Calculated properties

At the r2SCAN+rVV10 level, Fe5AgSe2 (space group Cmcm) shows a largest atom-resolved magnetic moment of 3.04 μB, a saturation magnetization of 0.00 T, a spin polarization ratio at the Fermi energy (absolute value) of 0.00 % and an E(lowest non-FM order) − E(FM) of -17 meV per magnetic atom.
Measurements on Fe4CoB2P (alloy, tetragonal Cr5B3 type, I4/mcm) find a saturation moment per atom of 0.8387 μB (5 K, SQUID magnetometry). At the r2SCAN meta-GGA level, Fe4CoB2P (space group I4/mcm) shows a largest atom-resolved magnetic moment of 2.12 μB, a saturation magnetization of 1.44 T, a spin polarization ratio at the Fermi energy (absolute value) of 54 % and an E(lowest non-FM order) − E(FM) of 6 meV per magnetic atom.
At the r2SCAN+U+rVV10 level, MnVI4 (space group Fdd2) shows an average volume per atom of 32.6 A^3/atom.
At the r2SCAN meta-GGA level, the (11-20) surface of Sc3HfIrPt3BiSb3 (space group R3m) shows an ionization energy of 4.14 eV.
At the r2SCAN meta-GGA level, MnFeCo2 (space group Fm-3m) shows an average volume per atom of 11.5 A^3/atom.
At the r2SCAN meta-GGA level, NbCr2GaC2 (space group P63/mmc) shows a density ρ of 6.82 g/cm³, an E_hull (compound itself excluded from the hull) of -32 meV atom⁻¹, a cohesive energy (E_coh) of 5.56 eV/atom and a density of states at the Fermi energy of 0.28 per eV per atom.
At the r2SCAN+DMFT at 600 K, paramagnetic level, MgFeMoO4 (space group Imma) (double counting: following, kelvin: 600) shows a largest persistent on-site moment along one axis in the paramagnetic DMFT solution of 4.75 μB.
According to r2SCAN+rVV10, Bi2Cu2O5 (space group Pna21) has a largest atom-resolved magnetic moment of 0.60 μB, a saturation magnetization of 0.00 T and an E(lowest non-FM order) − E(FM) of -13 meV per magnetic atom.
According to r2SCAN+rVV10, MoGe2P6 (space group P-1) has a ΔE_f of -0.16 eV/atom.
At the r2SCAN+rVV10 level, TaO2(NO3) (space group P-1) shows an average volume per atom of 11.3 A^3/atom.
At the r2SCAN meta-GGA level, the (310) surface of Li3PO4 (space group Pnma) shows a surface energy per unit area of 0.60 J m-2.
According to r2SCAN meta-GGA, Ca3YW6Si8 (space group P1) has an average volume per atom of 16.6 A^3/atom.
According to r2SCAN meta-GGA, Cu2SiO3 (space group C2) has a net magnetization of 0.00 μB/atom.
According to r2SCAN meta-GGA, Mg2Hf3Ta2N8H2 (space group Fmmm) has a shear strain at maximum shear stress of 30 % and a (001)[100] ideal shear strength of 35.5 GPa.
At the r2SCAN+rVV10 level, PO2 (space group Cm) shows a net magnetization of 0.00 μB/atom.
According to HSE06+D3, Sr3Co2O5Br2 (space group C2) has a calculated smallest direct gap of 3.07 eV, a density ρ of 4.68 g/cm³ and an E_hull (compound itself excluded from the hull) of 44 meV atom⁻¹.
At the r2SCAN+rVV10 level, Bi2CrSbS6 (space group P21/m) shows a calculated smallest direct gap of 1.24 eV.
According to r2SCAN+rVV10, ZnAu3GaSe4 (space group P4/nmm) has an average volume per atom of 23.4 A^3/atom.
At the r2SCAN meta-GGA level, the (01-12) surface of MnCoGa (space group P-3m1) shows a work function Φ of 4.58 eV.
According to r2SCAN meta-GGA, Er2Al3N5 (space group Cmc21) (NSP calculation) has an average volume per atom of 12.4 A^3/atom.
According to r2SCAN+U, BiZn2FeO5 (space group P63/mmc) has a density ρ of 6.76 g/cm³ and an E_hull (compound itself excluded from the hull) of 111 meV atom⁻¹.
At the DFT (PBEsol) level, the (111) surface of TiPd2Zn (space group Fm-3m) shows a surface energy per unit area of 1.91 J m-2.
According to r2SCAN meta-GGA, Y2PtO5 (space group P42/m) has a ΔE_f of -2.65 eV/atom.
According to r2SCAN meta-GGA, SrIn2RuO6 (space group P-3m1) has a density ρ of 7.05 g/cm³, an E_hull (compound itself excluded from the hull) of 243 meV atom⁻¹ and a cohesive energy (E_coh) of 4.70 eV/atom.